First-principles data

| Crystal | Space group | Case | Theory | Remark | Result | measured |
|---|---|---|---|---|---|---|
| Ba₂CdSe₂F₂ | P4̄m2, No. 115 | - | vdW-DF | - | calculated max. energy gap near E_F 2.090 eV; calculated energy gap between occupied and unoccupied states 2.090 eV | - |
| Na₂Ca₂C₃O₉ | Amm2, No. 38 | chlorine-on-oxygen substitution (Cl_O) (site 3 of 4), 5.56% Cl doping | r²SCAN+D3(BJ) | - | calculated max. energy gap near E_F 2.257 eV; calculated energy gap between occupied and unoccupied states 2.257 eV | undoped Na2Ca2C3O9 (Amm2): optical gap = 6.05 eV (powder, UV cutoff edge in diffuse reflectance) |
| PbSn₄S₅ | I4, No. 79 | - | revTPSS | - | calculated max. energy gap near E_F 0.481 eV; calculated energy gap between occupied and unoccupied states 0.481 eV | - |
| CsCaMnCl₆ | C2, No. 5 | neutral interstitial cesium (Csᵢ), 27-site supercell | HSE06 | - | calculated max. energy gap near E_F 2.096 eV; calculated energy gap between occupied and unoccupied states 1.258 eV; net magnetic moment of the simulation cell (spin only) 13 μ_B; largest single-site spin moment (m_max) 4.621 μ_B | - |
| LaY₃Sc₄O₁₂ | Pm, No. 6 | hafnium-on-scandium substitution (Hf_Sc) (site 1 of 2), substitution level 1/8 | r²SCAN | - | calculated max. energy gap near E_F 4.854 eV; calculated energy gap between occupied and unoccupied states 0.000 eV | - |
| AgHg2InTe4 | I-42m | Li substituting for Hg, 1 in 8 | HSE06 | - | calculated max. energy gap near E_F 0.676 eV; calculated energy gap between occupied and unoccupied states 0.000 eV | - |
| Cd₈STe₇ | Amm2, No. 38 | - | HSE06 | - | calculated max. energy gap near E_F 1.379 eV; calculated energy gap between occupied and unoccupied states 1.379 eV | - |
| Hg2Mo2O7 | P-1 | - | HSE06 | - | calculated max. energy gap near E_F 3.404 eV; calculated energy gap between occupied and unoccupied states 3.404 eV | - |
| delafossite YCuO₂ | R3̄m, No. 166 | silicon-on-oxygen substitution (Si_O), 3.12% Si doping | HSE06 | - | calculated max. energy gap near E_F 1.840 eV; calculated energy gap between occupied and unoccupied states 1.840 eV; net magnetic moment of the simulation cell (spin only) 2 μ_B; largest single-site spin moment (m_max) 0.363 μ_B | undoped YCuO2 (phase not stated): optical gap = 3.5 eV |
| USeO₅ | P2₁/m, No. 11 | phosphorus-on-oxygen substitution (P_O) (site 1 of 3), substitution level 1/20 | rVV10 | - | calculated max. energy gap near E_F 0.556 eV; calculated energy gap between occupied and unoccupied states 0.556 eV | - |
| AgZnGaS3 | Cm | Hg substituting for Ag, 1 in 6 | PBEsol | - | calculated max. energy gap near E_F 0.524 eV; calculated energy gap between occupied and unoccupied states 0.000 eV | - |
| MgB₇ | Imma, No. 74 | - | LDA | - | calculated max. energy gap near E_F 1.437 eV; calculated energy gap between occupied and unoccupied states 1.437 eV | band gap = 1.9 eV (single crystal, UV-vis spectroscopy) |
| Pt₃SnSeS₇ | P1, No. 1 | nitrogen-on-sulfur substitution (N_S) (site 2 of 7), substitution level 1/28 | PBEsol | - | calculated max. energy gap near E_F 0.613 eV; calculated energy gap between occupied and unoccupied states 0.613 eV | - |
| LiLa₂FeO₆ | R3̄, No. 148 | ruthenium-on-iron substitution (Ru_Fe), substitution level 1/4 | r²SCANh | not the ground state | calculated max. energy gap near E_F 2.007 eV; calculated energy gap between occupied and unoccupied states 2.007 eV; net magnetic moment of the simulation cell (spin only) 12 μ_B; largest single-site spin moment (m_max) 2.622 μ_B | - |
| In₂Ga₂Al₃P₇ | P1, No. 1 | - | HSE06 | - | calculated max. energy gap near E_F 2.197 eV; calculated energy gap between occupied and unoccupied states 2.197 eV | - |
| Mg₂SiO₄ | Cmc2₁, No. 36 | - | HSEsol | - | calculated max. energy gap near E_F 6.940 eV; calculated energy gap between occupied and unoccupied states 6.940 eV | Mg2SiO4 (forsterite, Pnma): band gap = 7.8 eV |
| ScSb₃S₆ | P2₁/m, No. 11 | lanthanum-on-scandium substitution (La_Sc), substitution level 1/4 | HSE06+D3(BJ) | - | calculated max. energy gap near E_F 1.471 eV; calculated energy gap between occupied and unoccupied states 1.471 eV | - |
| WAlO4 | C2/m | Zr substituting for Al, 1 in 6 | DD-RSH-CAM | doubtful: the cell's symmetry or starting geometry may have kept it from a lower structure | calculated max. energy gap near E_F 1.134 eV; calculated energy gap between occupied and unoccupied states 0.723 eV; net magnetic moment of the simulation cell (spin only) 3 μ_B; largest single-site spin moment (m_max) 0.554 μ_B | - |
| LaSe₂ | C2/m, No. 12 | antimony-on-selenium substitution (Sb_Se) (next to 4 La and 1 Se), substitution level 1/16 | PBEsol0 | doubtful | calculated max. energy gap near E_F 0.935 eV | LaSe2 (P21/c): band gap = 1.06 eV (film, optical transmission) |
| BaAu2O2 | I41/amd | neutral O vacancy, 30-atom cell | HSE06 | - | calculated max. energy gap near E_F 2.383 eV; calculated energy gap between occupied and unoccupied states 2.383 eV | - |
| Ba₂MnS₃ | Pnma, No. 62 | - | HSE06 | not the ground state | calculated max. energy gap near E_F 2.587 eV; calculated energy gap between occupied and unoccupied states 2.587 eV; largest single-site spin moment (m_max) 4.419 μ_B | ordered moment = 3.38 μB (orthorhombic Pnma, single crystal, for Mn, 4 K, single-crystal neutron diffraction) |
| InSbCl6 | P312 | - | MS0 | - | calculated max. energy gap near E_F 3.162 eV; calculated energy gap between occupied and unoccupied states 3.162 eV | - |
| BaH2At | Cm | neutral At vacancy (7-fold site), 32-atom cell | HSE06 | doubtful: it relaxed to a cell whose proportions differ from the given one's by over 8% | calculated max. energy gap near E_F 2.764 eV; calculated energy gap between occupied and unoccupied states 0.999 eV; net magnetic moment of the simulation cell (spin only) 1 μ_B; largest single-site spin moment (m_max) 0.024 μ_B | - |
| Cd₂HgZnSe₄ | P4̄m2, No. 115 | neutral missing zinc atom (v_Zn), 32-site supercell | mBEEF | - | calculated max. energy gap near E_F 0.857 eV; calculated energy gap between occupied and unoccupied states 0.000 eV | - |
| As₂Se₃ | C2/m, No. 12 | vanadium-on-arsenic substitution (3-fold site), substitution level 1/12 | rVV10 | doubtful | calculated max. energy gap near E_F 0.286 eV | undoped As2Se3 (amorphous): optical gap = 1.75 eV (approximate) |
| Zn₄S₃Te | Cm, No. 8 | neutral missing tellurium atom (v_Te) (site 1 of 2), 32-site supercell | r²SCAN | - | calculated max. energy gap near E_F 1.481 eV; calculated energy gap between occupied and unoccupied states 1.481 eV | - |
| Pb5S4Te | Immm | neutral S vacancy (site 2 of 2), 30-atom cell | DD-r²SCANH | - | calculated max. energy gap near E_F 0.479 eV; calculated energy gap between occupied and unoccupied states 0.479 eV | - |
| triclinic CaGe₂O₅ | - | - | DD-RSH-CAM+SOC | - | calculated max. energy gap near E_F 6.494 eV; calculated energy gap between occupied and unoccupied states 6.494 eV | - |
| MgTe | R3̄m, No. 166 | neutral missing tellurium atom (v_Te), 28-site supercell | DSH | - | calculated max. energy gap near E_F 2.829 eV; calculated energy gap between occupied and unoccupied states 2.829 eV | undoped MgTe (F-43m): band gap = 3.67 eV (2 K) |
| TiSn₃S₆Se₂ | R3̄m, No. 166 | - | HSE06 | - | calculated max. energy gap near E_F 1.044 eV; calculated energy gap between occupied and unoccupied states 1.044 eV | - |
| ZnGa₂O₄ spinel | - | selenium-on-zinc substitution (Se_Zn), 12.5% Se doping | HSE06 | - | calculated max. energy gap near E_F 2.381 eV; calculated energy gap between occupied and unoccupied states 2.381 eV | - |
| Cs₂PtP₂ | Cmcm, No. 63 | neutral helium in an interstitial position (Heᵢ), 30-site supercell | DD-RSH-CAM | - | calculated max. energy gap near E_F 2.165 eV; calculated energy gap between occupied and unoccupied states 2.165 eV | - |